Formula & Space group & measured & Method & V/N [Å³/atom] \\
\hline
V3WRu2 & Cmmm & - & DFT-r2SCAN & 14 \\
Ce2Tc3Cu & C2/m & - & DFT-r2SCAN & 18 \\
Ca2AuSb & Amm2 & - & r2SCAN+rVV10 & 27 \\
CaPd4CuGa2 & R-3m & - & DFT-r2SCAN & 17 \\
Sc4HfAs5 & Immm & - & DFT-r2SCAN & 20 \\
AgGa4Al5 & C2/m & - & DFT-r2SCAN & 17 \\
KTlPtF6 & P-31c & - & DFT-r2SCAN & 18 \\
NaTl3Mn2Br9 & P-3m1 & - & r2SCAN+U+rVV10 & 30 \\
Sr2Ni2Ir & C2/c & - & DFT-r2SCAN & 22 \\
Ca3Ni8Cu & R3m & - & DFT-r2SCAN & 14 \\
C17H15NO5 & P-1 & - & r2SCAN+rVV10 & 9 \\
Ca5AuGa4 & P4/mmm & - & DFT-r2SCAN & 24 \\
HfZrCu2 & P4/mmm & - & DFT-r2SCAN & 17 \\
C15 LaRh2 & Fd-3m & volume 18.63 Å³/atom (diffraction) & DFT-r2SCAN & 19 \\
Mg4Mo3O12 & Pnma & - & r2SCAN+U & 12 \\
TaAt4 & C2/m & - & r2SCAN+rVV10 & 39 \\